| crystal | space group | method | result | lab value |
|---|---|---|---|---|
| B3PAsSb | P3m1 | DFT-LDA | shear modulus (VRH average) 117.1 GPa; VRH-averaged elastic modulus E 273.7 GPa; second-order elastic constant C11 301.9 GPa; second-order elastic constant C12 58.61 GPa; second-order elastic constant C13 45.31 GPa | - |
| Ga₂AlNAs₂ | Imm2 | MACE-MPA-0 (machine-learned potential) | shear modulus (VRH average) 36.64 GPa; VRH-averaged elastic modulus E 94.66 GPa | - |
| rock-salt gallium nitride | - | rev-vdW-DF2 | shear modulus (VRH average) 143.8 GPa; VRH-averaged elastic modulus E 350.5 GPa; second-order elastic constant C11 323.5 GPa; second-order elastic constant C12 149.4 GPa; second-order elastic constant C44 201.4 GPa; ν_VRH 0.218 | GaN (P63mc): shear modulus 120 GPa (isotropic average), Young's modulus 294 GPa, Poisson's ratio 0.183 (298 K) |
| Pt | Fm-3m | PET-OMat-S (machine-learned potential) | shear modulus (VRH average) 46.08 GPa; VRH-averaged elastic modulus E 130.3 GPa; second-order elastic constant C11 277.2 GPa; second-order elastic constant C12 237.2 GPa; second-order elastic constant C44 79.71 GPa; ν_VRH 0.413 | shear modulus 62 GPa, Young's modulus 173 GPa (293 K, 99.9% Pt), C11 347 GPa (fcc), C12 250.7 GPa (fcc, 298 K), C44 76.5 GPa (fcc), Poisson's ratio 0.38 (polycrystal, 295 K) |